## orthorhombic Hf6 In3 Nb2 V1 in Cmmm
PBEsol results
remark: doubtful
largest local spin magnetic moment μ_spin: 1.004 Bohr magnetons

## ScSbNi2O6 in R3, -1.5% biaxial strain in the (11-20) plane, other dimensions held
r²SCAN results
remark: not the ground state
largest local spin magnetic moment μ_spin: 1.669 Bohr magnetons
energy relative to the unstrained structure: 6.822 meV per atom
mean in-plane stress σ∥ (positive = tensile): -6.966 GPa
measured: unstrained ScSbNi2O6 (R3): ordered moment = 1.72 μB (for Ni, 4 K, neutron powder diffraction)

## tetragonal Li3 O4 U1 in I4/mmm, +3% strain along the [100] axis, no transverse cell relaxation
PBEsol+SOC results
largest local spin magnetic moment μ_spin: 0.891 Bohr magnetons
maximum absolute local orbital moment: 1.185 Bohr magnetons

## hexagonal Mg2 Mn3 O8 in P63mc
vdW-DF-cx results
largest local spin magnetic moment μ_spin: 2.737 Bohr magnetons